Computed values

Compound; Symmetry; observed; Method; Remark; Result
Sc4PtGa3; Im-3m; -; DFT-r2SCAN; -; "mean ε2 of the transitions between bands from 800 to 2500 nm 39.2; mean absorption of a small sphere in water from 700 to 1350 nm 5.7 μm² per μm³; mean absorption of a small sphere in water from 400 to 700 nm 15.0 μm² per μm³"
Y3Zr2N4; P-3m1; -; rev-vdW-DF2; -; energy of formation -1.7 eV/atom
YAgCr2O8 (yttrium silver chromium oxide); I-4m2, #119; -; r2SCAN+U; -; calculated band gap 1.3 eV
Ho2Mn2O7 (holmium manganese oxide); Fd-3m, #227; saturation moment per atom 1.127 μB (powder, SQUID saturation magnetisation at 5 K); r2SCAN+U; 4f moments left out; "largest atomic moment 2.70 μB; magnetisation 0.58 T; lead of parallel spins over the best other order 5 meV per magnetic atom"